orthorhombic SrPdFeAl$_5$ [Imm2]
functional: HLE17
calculated energy band gap: 0.00 eV

IrCo6Pt [P-6m2]
functional: HISS
calculated energy band gap: 0.00 eV

trigonal Cd$_2$Hg$_2$STe$_3$ [P3m1], -1% biaxial strain in the (0001) plane
functional: r2SCAN+D4+SOC
calculated energy band gap: 0.00 eV

rhombohedral Nb$_7$Pt [R$\bar{3}$m]
functional: optPBE-vdW
calculated energy band gap: 0.00 eV

monoclinic LiGeBiSe$_3$ [Pm]
functional: DFT-HSE06
calculated energy band gap: 0.51 eV

orthorhombic tridymite (SiO$_2$) [C222$_1$]
functional: rev-vdW-DF2
calculated energy band gap: 6.14 eV
experiment: SiO2 (phase not stated): band gap = 9.0 eV (indirect)

rhombohedral Mo$_3$Ru$_2$ [R$\bar{3}$m]
functional: MS-B86bl
calculated energy band gap: 0.00 eV

alpha-SnSe [Pnma], +1.2% shear strain between [100] and [010]
functional: DFT-HSE06
calculated energy band gap: 1.11 eV
experiment: unstrained SnSe (Pnma): band gap = 0.86 eV (300 K, indirect)

triclinic Sr$_{10}$N$_4$SeS$_3$ [P1]
functional: HSE03
calculated energy band gap: 1.43 eV

trigonal Sn$_4$SiS$_4$Se$_6$ [P3m1]
functional: rev-vdW-DF2
calculated energy band gap: 0.24 eV

monoclinic Mg$_4$S$_2$I$_3$Br [Cm], on the lattice of Mg4Se2I3Br
functional: HISS
calculated energy band gap: 3.95 eV

orthorhombic HMnOI [Pmc2$_1$], -1% biaxial strain in the (010) plane
functional: DFT-r2SCAN
calculated energy band gap: 1.72 eV

cubic Fr$_2$NiF$_6$ [Fm$\bar{3}$m], +1.5% biaxial strain in the (001) plane, other dimensions held
functional: DFT-HSE06
calculated energy band gap: 4.52 eV

triclinic SnPbCd$_2$Br$_4$I$_4$ [P$\bar{1}$], +1.5% biaxial strain in the (100) plane
functional: rVV10
calculated energy band gap: 1.79 eV

rhombohedral Co$_2$Cu$_3$ [R$\bar{3}$m]
functional: HSEsol
calculated energy band gap: 0.00 eV

tetragonal Pt$_3$AgIn$_2$ [P4/mmm]
functional: DFT-HSE06
calculated energy band gap: 0.00 eV

Mg3Cd3S4Se2 [P3m1], +3% biaxial strain in the (0001) plane
functional: M08-HX
calculated energy band gap: 4.57 eV

orthorhombic CoPd$_7$B$_4$ [Amm2]
functional: v2-sregTM
calculated energy band gap: 0.00 eV

ZnMnO2F2 [Cmmm]
functional: optB88-vdW+U
calculated energy band gap: 0.00 eV

tetragonal AgAl$_3$Bi$_2$Se$_2$ [P$\bar{4}$m2]
functional: Hartree-Fock
calculated energy band gap: 5.64 eV

rhombohedral LiZn$_4$As$_3$ [R$\bar{3}$m]
functional: DFT-HSE06
calculated energy band gap: 0.59 eV

tetragonal WZn$_7$ [I4/mmm], on the lattice of WNi7
functional: DFT-r2SCAN
calculated energy band gap: 0.00 eV

rhombohedral Ti [R$\bar{3}$m], +0.8% uniaxial strain along [1-100]
functional: AM05
calculated energy band gap: 0.00 eV
experiment: unstrained Ti (P63/mmc): band gap = 0 eV (a metal, no gap)

monoclinic Pt$_2$CuAl$_4$ [C2/m], on the lattice of Ni2CuAl4
functional: MS-B86bl
calculated energy band gap: 0.00 eV

monoclinic Pb$_2$HgSnTeSe$_3$ [Pm], at 1.5 GPa
functional: DFT-HSE06
calculated energy band gap: 0.00 eV

cubic Li$_2$PtAl [F$\bar{4}$3m]
functional: GW (G₀W₀@PBEsol)
calculated energy band gap: 0.00 eV

tetragonal Hf$_3$MnPd$_{12}$ [P4/mmm]
functional: DFT-r2SCAN
calculated energy band gap: 0.00 eV

monoclinic ZrPt$_2$Se$_6$ [C2/m], +2.4% biaxial strain in the (001) plane, other dimensions held
functional: HSE06+D3
calculated energy band gap: 1.07 eV

InNbS3 [P21/m], -0.5% biaxial strain in the (100) plane
functional: r2SCAN+D3(BJ)
calculated energy band gap: 0.00 eV

MgCu4P2 [R-3m], +2% uniaxial strain along [11-20]
functional: DFT-HSE06
calculated energy band gap: 0.00 eV

tetragonal Ti$_2$Cu$_3$ [P4/nmm], +2.4% biaxial strain in the (001) plane
functional: DFT-HSE06
calculated energy band gap: 0.00 eV

W2Ru3Ni [Cm], +2.4% biaxial strain in the (100) plane, other dimensions held
functional: optPBE-vdW
calculated energy band gap: 0.00 eV